First-principles data

evGW0 from r²SCAN predicts that WIn6O12 (R-3) has a smallest direct gap from eigenvalue self-consistent GW0 of 4.07 eV.
evGW0 from r²SCAN predicts that TaO(AsO4) (Pnma) has a smallest direct gap from eigenvalue self-consistent GW0 of 6.74 eV.
evGW0 from PBE predicts that CsGeI3 (R3m) has a smallest direct gap from eigenvalue self-consistent GW0 of 1.38 eV. Measurements on it find a band gap of 1.63 eV.
evGW0 from r²SCAN predicts that MgF6 (I4/mmm) has a smallest direct gap from eigenvalue self-consistent GW0 of 9.27 eV.